Computed values

Ce6TaO12 (R-3, #148) / r²SCAN (remark: the magnetic order is undecided) / largest atomic moment 0.78 μB / magnetisation 0.20 T / size of the spin polarisation at Fermi level 100 % / lead of parallel spins over the best other order 2 meV per magnetic atom
V3AlC2 (P6_3/mmc, #194) / r²SCAN / formation energy -0.61 eV/atom
ilmenite magnesium titanate / a hybrid's calculation of manganese's light (HSE06 ΔSCF on r2SCAN+U's structure, scaled to measurement) / energy of Mn²⁺'s emission 1.704 eV
CsSb2S4 (P-1, #2) / HSE06 / calculated least direct gap 2.31 eV / calculated band gap with spin-orbit coupling 1.91 eV [expt.: band gap 2.05 eV (experimental gap quoted from McCarthy and Kanatzidis)]
Y2ZnO4 (Fd-3m, #227) / HSE06 / calculated band gap 4.25 eV
MgZn3O4 (Pmn2_1, #31) / G0W0 from r2SCAN (with r2SCAN's spin-orbit coupling added) / calculated least direct gap by G0W0 with spin-orbit coupling 3.81 eV / calculated excess of the least direct gap over the band gap by G0W0 with spin-orbit coupling 0.00 eV
Cu6InO8 (Fm-3m) / r²SCAN / shear modulus 41 GPa / Young's modulus 114 GPa
Ca3NF3 (Pm-3m, #221), (110)-oriented surface / r2SCAN+rVV10 / surface energy 0.96 J/m2